{"formula": "Y2MgPtO6", "sg": "R3, no. 146", "xc": "r2SCAN", "EFG tensor eigenvalue Vzz for Mg [×10²¹ V/m²]": 0.35, "asymmetry parameter of the electric field gradient at Mg": 0.00, "Mg quadrupolar coupling constant CQ (absolute value) [MHz]": 1.69, "position of the highest-frequency peak in the magnesium NQR spectrum [MHz]": 0.506}
{"formula": "BP2H5", "sg": "P1, no. 1", "xc": "r2SCAN+rVV10", "energy separation between the two highest valence bands [eV]": 1.41}
{"formula": "Ta5NbC4", "sg": "C2/m", "xc": "r2SCAN", "Drude plasma energy ħΩ_p [eV]": 3.32, "√⟨v_F²⟩ [×10⁵ m/s]": 4.87, "ρλ [×10⁻¹⁶ Ω m²]": 23.1, "minimum plasma energy ħω_p [eV]": 2.46, "ωp,max [eV]": 3.72, "ρλ product along the best axis [×10⁻¹⁶ Ω m²]": 18.9}
{"formula": "Sr3Pt2O6", "sg": "C2/c, no. 15", "xc": "r2SCAN", "dE_g/dP [meV/GPa]": 18.2, "calculated V(dE_g/dV) [eV]": -1.97, "calculated logarithmic volume derivative of the minimum direct bandgap [eV]": -1.80, "bulk modulus of elasticity [GPa]": 108}
{"formula": "MoRh4Zn3", "sg": "P4/mmm, no. 123", "xc": "r2SCAN", "interband imaginary permittivity ε″ at 3 eV": 23, "interband imaginary permittivity ε″ at 5 eV": 7.6}
{"formula": "RbTlTe", "sg": "Pnma, no. 62", "xc": "r2SCAN+rVV10", "mean Bader basin volume V_Bader of Rb [Å3]": 30.1, "mean Bader basin volume V_Bader of Tl [Å3]": 36.3, "mean Bader basin volume V_Bader of Te [Å3]": 51.0}
{"formula": "MgRuZn3", "sg": "P2/m, no. 10", "xc": "r2SCAN", "volume [Å3/atom]": 14.5}
{"formula": "Ag6InGa12", "sg": "R-3m, no. 166", "xc": "r2SCAN", "ħω_p (intraband, unscreened) [eV]": 4.98, "lowest bare plasma energy over all polarisations [eV]": 4.76, "lowest plasmon energy [eV]": 12.81, "negative of the ratio of the real to the imaginary part of the permittivity at 633 nm": 1.2, "αs (opaque sample) [%]": 19, "daylight transmittance of a 10 nm film [%]": 14}
{"formula": "Fe2AsP3", "sg": "Pm", "xc": "r2SCAN", "iron 3d occupation number per atom": 7.0, "band center ε_3d − E_VBM of occupied Fe states [eV]": -1.65, "arsenic 4s occupation number per atom": 1.6, "band center ε_4s − E_VBM of occupied As states [eV]": -10.95, "arsenic 4p occupation number per atom": 3.4, "band center ε_4p − E_VBM of occupied As states [eV]": -3.81}
{"formula": "Y3Ir7B2", "sg": "R-3m, no. 166", "xc": "r2SCAN", "volume [Å3/atom]": 15.7}
{"formula": "TmIrSn", "sg": "P-62m, no. 189", "xc": "r2SCAN", "resistivity–mean free path product along the worst axis [×10⁻¹⁶ Ω m²]": 25.4}
{"formula": "paramontroseite vanadium dioxide", "xc": "r2SCAN+U", "saturation magnetic polarisation Js [T]": 0.36}
{"formula": "MnAmTeO6", "sg": "C2/c, no. 15", "xc": "HSE06", "calculated direct gap Eg^dir [eV]": 2.52}
{"formula": "Sr2Rh3Ir", "sg": "R-3m, no. 166", "xc": "r2SCAN", "resistivity–mean free path product along the worst axis [×10⁻¹⁶ Ω m²]": 14.1, "transport spin polarization [%]": 26}
{"formula": "CuPt-ordered In2SbAs", "sg": "R3m", "xc": "HSE06", "calculated band gap [eV]": 0.00, "measured": "InAs0.50Sb0.50 (alloy, zinc blende, F-43m): band gap 0.11 eV (film, 5 K, magneto-infrared transmission)"}
{"formula": "Ba2CuAu3Al4", "sg": "P-4m2, no. 115", "xc": "r2SCAN", "EFG tensor eigenvalue Vzz for Ba [×10²¹ V/m²]": 2.37, "asymmetry parameter of the electric field gradient at Ba": 0.08, "Ba quadrupolar coupling constant CQ (absolute value) [MHz]": 13.5, "position of the highest-frequency peak in the barium NQR spectrum [MHz]": 6.77, "EFG tensor eigenvalue Vzz for Cu [×10²¹ V/m²]": 2.39, "asymmetry parameter of the electric field gradient at Cu": 0.00}